{"formula": "titanium triselenide", "sg": "P21/m", "xc": "r2SCAN+rVV10", "theoretical density [g/cm³]": 5.44, "energy relative to the most stable decomposition products [meV/atom]": 11, "cohesive energy (E_coh) [eV per atom]": 4.22}
{"formula": "Te2S", "sg": "C2", "xc": "DFT-r2SCAN", "ΔHf [eV per atom]": 0.03}
{"formula": "MnGe2O6", "sg": "Pnnm", "xc": "DFT-HSE06", "calculated Eg^dir [eV]": 2.91, "calculated electronic band gap Eg with SOC included [eV]": 2.91}
{"formula": "Mg3CdSb8", "sg": "C222", "case": "temperature: 300", "xc": "derived from AMSET without the carriers' screening of phonons (r2SCAN's bands fitted to HSE06's, with spin-orbit coupling), and from the phonons' Boltzmann equation (r2SCAN+rVV10)", "p-type zT_max at 600 K with κ_lat extrapolated from 300 K": 1.38}
{"formula": "Cu2ZnTi2Ta2O12", "sg": "Pnnn", "xc": "r2SCAN+U", "bulk modulus B0 [GPa]": 231}
{"formula": "Hg2GeSe4", "sg": "I-42m", "case": "(101) surface", "xc": "r2SCAN+rVV10", "E_vac − E_VBM [eV]": 6.05}
{"formula": "Cs12Cu5V6O24", "sg": "C2/m", "xc": "r2SCAN+U", "bulk modulus B0 [GPa]": 23}
{"formula": "CsLu(SeO3)I2", "sg": "P21/m", "xc": "DFT-HSE06", "calculated Eg^dir [eV]": 5.06, "calculated electronic band gap Eg with SOC included [eV]": 4.75, "theoretical density [g/cm³]": 4.90, "energy relative to the most stable decomposition products [meV/atom]": 35}
{"formula": "LaBiV2O8", "sg": "I-4", "xc": "DFT-r2SCAN", "V/N [Å3/atom]": 13.1}
{"formula": "Cs2SnP2", "sg": "Ibam", "xc": "DFT-r2SCAN", "theoretical density [g/cm³]": 3.93, "energy relative to the most stable decomposition products [meV/atom]": 13, "cohesive energy (E_coh) [eV per atom]": 2.79}
{"formula": "Tl2MgNiAl4F18", "sg": "P-1", "xc": "DFT-r2SCAN", "modulus of rigidity (G) [GPa]": 48, "Young's modulus (Y) [GPa]": 113}
{"formula": "Sn5Sb6", "sg": "R-3m", "xc": "DFT-r2SCAN", "theoretical density [g/cm³]": 6.85, "energy relative to the most stable decomposition products [meV/atom]": 69, "cohesive energy (E_coh) [eV per atom]": 2.82, "Fermi-level density of states [per eV per atom]": 0.43}
{"formula": "CuAl3SiAs4Te", "sg": "P1", "xc": "DFT-r2SCAN", "theoretical density [g/cm³]": 4.34, "energy relative to the most stable decomposition products [meV/atom]": 38, "cohesive energy (E_coh) [eV per atom]": 3.70}
{"formula": "V3SbO10", "sg": "Pc", "xc": "r2SCAN+rVV10", "bulk modulus B0 [GPa]": 60}
{"formula": "spinel magnesium cobaltite", "case": "temperature: 300", "xc": "Boltzmann equation in the hybrid HSE06", "direction-averaged lattice thermal conductivity κ_lat at 300 K from the HSE06 phonon BTE [W/(m·K)]": 72.05, "lowest principal lattice thermal conductivity κ_lat at T = 300 K with the HSE06 hybrid functional [W/(m·K)]": 72.0, "anisotropy factor κ_lat(max)/κ_lat(min) at T = 300 K from the BTE with the HSE06 hybrid functional": 1.00, "HSE06-BTE average phonon linewidth normalized by frequency at 300 K [%]": 0.38, "wave-like tunneling fraction of κL at 300 K from the Boltzmann transport equation with HSE06 [%]": 1.46}
{"formula": "NaMgPd3Hg4", "sg": "P6/mmm", "xc": "DFT-r2SCAN", "theoretical density [g/cm³]": 9.93, "energy relative to the most stable decomposition products [meV/atom]": 98, "cohesive energy (E_coh) [eV per atom]": 2.16, "Fermi-level density of states [per eV per atom]": 0.37}
{"formula": "GdAgTi2O6", "sg": "Pmn21", "xc": "DFT-r2SCAN", "bulk modulus B0 [GPa]": 167}
{"formula": "MoAl2As2S2", "sg": "R3m", "xc": "DFT-r2SCAN", "ε_inf": 9.94, "wavenumber of the softest optical phonon [1/cm]": 57, "top of the phonon spectrum at Γ with the LO–TO correction applied [1/cm]": 498, "largest principal refractive index": 3.48, "average transverse effective charge of molybdenum [e]": -2.70}
{"formula": "zirconium disilicide", "sg": "P42/nmc", "experiment": "ZrSi2 (Cmcm): resistivity = 35 μΩ cm (295 K)", "xc": "DFT-r2SCAN", "electrical resistivity at 300 K [μΩ cm]": 22.4}
{"formula": "MnVO3-II", "xc": "DFT-r2SCAN", "remark": "the magnetic order is undecided", "magnetization M [Bohr magnetons per atom]": 1.20}
{"formula": "CaMgAlSiP", "sg": "P3m1", "xc": "DFT-r2SCAN", "magnetization M [Bohr magnetons per atom]": 0.00}
{"formula": "Na2PbNiO4", "sg": "I212121", "xc": "r2SCAN+U", "remark": "the magnetic order is undecided", "largest atomic magnetic moment [μ_B]": 1.71, "net magnetization [T]": 0.15, "energy change from FM to the most stable non-FM ordering [meV per magnetic atom]": -1}
{"formula": "W8Mo3Te6S16", "sg": "P321", "xc": "r2SCAN with independent particles and HSE06's gap, where absorption reaches 1 per μm", "photon energy at which the absorption coefficient reaches 1 μm⁻¹ [eV]": 1.38}
{"formula": "Cu2WTe4", "sg": "I-42m", "xc": "r2SCAN+rVV10", "ΔHf [eV per atom]": -0.06}